First-principles data

With r2SCAN+rVV10, we obtain for Sr3Mn2O8 in R-3m a volume of 13.5 Å3/atom.

Calculations on cubic BaSi2 with PBEsol+D3(BJ)-ATM+SOC yield a volume of 23.8 Å3/atom. Measurements on BaSi2 (P-3m1) find a volume of 25.20 Å³/atom (diffraction).

Calculations on Sr2HfO4 in Pbam with evGW0@r2SCAN yield a calculated bandgap energy of 5.32 eV.

Calculations on Ag2HgSnS4 in I-42m with hybrid DFT (HSE06) yield a calculated Eg^dir of 1.043 eV. Experimentally, Ag2HgSnS4 (wurtzite-stannite, Pmn21) has a band gap of 1.32 eV.

Calculations on ZrAs2O6F2 in P-3m1 with DFT (LDA) (remark: doubtful: it relaxed to a cell whose proportions differ from the given one's by over 8%) yield a volume of 14.0 Å3/atom.

Calculations on Pd10CdIn in C2/m with DFT (LDA) (remark: doubtful: it includes the strain energy of another functional's geometry) yield a mixing energy relative to Pd5In and Pd5Cd in the Cmmm structure of -2.220 meV atom⁻¹.

With DFT-PBEsol, we obtain for TaB4 in P63/mmc a volume of 8.6 Å3/atom.

Calculations on Ca6HfO8 in Fm-3m with HISS yield a lowest zone-center optical phonon frequency (negative if imaginary) of 125.2 cm^-1.

With DFT (r2SCAN), we obtain for Ba2ScRuO6 in Fm-3m (remark: not the ground state) an E_form of -2.77 eV/atom.

With BEEF-vdW, we obtain for LaScZn2 in P4/mmm an E_form of -0.33 eV/atom.

Calculations on Ni2PdO4 in Cmmm with optB86b-vdW+U (remark: not the ground state) yield a net spin moment of 0.57 μB/atom.

With DFT (r2SCAN), we obtain for Zr3Mn2Pd in P4/mmm a calculated bandgap energy of 0.00 eV.